Computed values

* AgAs2In3Te2 (P-4m2, #115), gallium-on-indium substitution (Ga_In) (next to 2 As and 2 Te), substitution level 1/12: PBEsol substitution energy -0.02 eV
* AuO (I41/a), F substituting for O, 1 in 16: HSE06 (remark: doubtful: the k-mesh, or the interpolation on it, may be too coarse) substitution energy 0.06 eV
* wurtz-stannite Ag2CdS4Si, niobium-on-silver substitution (Nb_Ag), substitution level 1/8: HSE06 calculated widest gap near the Fermi level 0.768 eV, calculated gap between filled and empty levels 0.213 eV, net spin moment of the cell 3.999 μB, largest spin moment on one atom 2.180 μB; vs measured: undoped Ag2CdS4Si (Pmn21): band gap 2.56 eV (powder, diffuse reflectance)
* Cr2Hf2N5Ti (R-3m, #166), neutral missing titanium atom (v_Ti), supercell of 40 atoms: PBEsol density of states within about 0.4 eV of the Fermi level 0.391 states/eV per atom, spin polarisation near the Fermi level 21.39 %, largest spin moment on one atom 2.192 μB
* BiSb4Sc5 (Immm, #71), neutral scandium self-interstitial (Sc_i), 30-atom supercell, elemental reference states: r2SCAN+SOC (remark: doubtful: it includes the strain energy of another functional's geometry) formation energy 2.74 eV
* CuPrSb2(1 0 0) slab (P4/nmm, #129), 4.3 Å thick film: rVV10+U calculated band gap 0.00 eV
* AgCa5(1 1 0) slab (P4/mmm, #123), 10.6 Å thick film: LDA (remark: doubtful: it includes the strain energy of another functional's geometry) surface energy 0.73 J/m2
* TiW7 (P-4m2, #115), chromium-on-tungsten substitution (Cr_W) (site 2 of 3), substitution level 1/28: HSE12s density of states within about 0.4 eV of the Fermi level 0.552 states/eV per atom
* MoTe8Ti2W (Pmm2, #25), niobium-on-molybdenum substitution (Nb_Mo), substitution level 1/4: rVV10 density of states within about 0.4 eV of the Fermi level 0.764 states/eV per atom
* GeNi3PdSi3 (R3, #146), lithium-on-palladium substitution (Li_Pd), substitution level 1/4: r2SCAN density of states within about 0.4 eV of the Fermi level 0.383 states/eV per atom
* B6Y (Pm-3m, #221), tellurium-on-boron substitution (Te_B), substitution level 1/24: PBEsol lattice constant a 4.215 Å, mean distance from the doped site to its 5 nearest neighbours 2.372 Å, change in volume per atom 10.52 %
* O1-NiO2 (P-3m1), Cd substituting for Ni, 16.7% Cd: evGW0@r2SCAN calculated gap between filled and empty levels 0.849 eV